crystal; symmetry; system; method; remark; result; experiment
Ga3Al2P5; R3m; -; PET-OMAD-S (machine-learned potential); -; average volume per atom 20.3 A^3/atom; -
Mg6O5S; #10; -1.5% [010] uniaxial strain; PBEsol; -; effective mass of electrons 0.32 m₀; -
ordered Ge0.5Si0.5O2; #65; -; PET-MAD-S 1.6 (machine-learned potential); -; "polycrystalline shear modulus in the Voigt-Reuss-Hill approximation 180.3 GPa; Young's modulus (Voigt–Reuss–Hill average) 441.7 GPa; Poisson's ratio (Hill) 0.225; longitudinal sound velocity v_l (polycrystalline) 9.752 km/s; S-wave velocity of the polycrystalline material 5.812 km/s; Debye temperature from elastic constants 937.1 K"; -
Li2O; Fm-3m; at 16 GPa; r2SCAN; -; "cell parameter a 4.379 angstrom; calculated density 2.363 g/cm3; avg. NN distance r_NN 1.896 angstrom; minimum first-shell coordination distance d_min of Li 1.896 angstrom; longest Li bond length in the first coordination shell 1.896 angstrom; relative change in volume ΔV/V_0 -12.16 %"; "Li2O (Fm-3m) at ambient pressure: density 2013 kg/m³ (298 K); Li2O (fluorite, Fm-3m) at ambient pressure: a = 4.61 Å"
PbSi5N8; #6; -; AM05; -; effective mass of electrons 0.62 m₀; -
HfSnS2Se2; #5; -; GW (G₀W₀@PBE); -; computed E_g (direct) 2.237 eV; -
zinc-blende InP; -; shear strain of +1.2% between the [110] and [001] directions; PBEsol; -; "E(ε) − E(0) 0.499 meV/atom; shear stress τ 0.518 GPa"; -
ordered Ga1.5Al1.5SbN2; #8; -; PET-OMat-S (machine-learned potential); without LO-TO splitting; highest phonon wavenumber at q = 0 (without LO–TO splitting) 627 cm-1; -
Pt3Ge; #12; at 3 GPa; r2SCAN; doubtful; electronic density of states near the Fermi level (within about 0.2 eV) 0.210 states/eV per atom; -
Fe3Co3Si2; R3m; -3% biaxial strain in the (0001) plane; WC; -; largest single-site spin moment (m_max) 2.616 Bohr magnetons; -
CdMg4S4Te; R3m; -; PET-OMAD-S+D3(BJ) (machine-learned potential); -; average volume per atom 23.9 A^3/atom; -
Ba2FeNbO6; #123; -2% equibiaxial strain in (110); PBEsol; not the ground state; "cell parameter a 3.978 angstrom; cell length c 8.096 angstrom; calculated density 6.734 g/cm3; avg. NN distance r_NN 2.126 angstrom; minimum first-shell coordination distance d_min of O 1.953 angstrom; longest O bond length in the first coordination shell 2.095 angstrom"; -
ScAl5N6; #155; -; LDA; -; E_form -1.89 eV per atom; -
wurtzite CdSe; #186; +3% [11-20] uniaxial strain; PBE; -; average volume per atom 29.8 A^3/atom; unstrained CdSe (P63mc): volume 28.05 Å³/atom (diffraction)
Li3PS4; #121; +2% [110] uniaxial strain; PET-OMat-S (machine-learned potential); without LO-TO splitting; highest phonon wavenumber at q = 0 (without LO–TO splitting) 513 cm-1; -
ordered W0.5Mo0.5Te2; #187; (0001) biaxial strain, ε_∥ = +3%, ε_⊥ = 0; HSE06@PBE; -; computed E_g 1.00 eV; -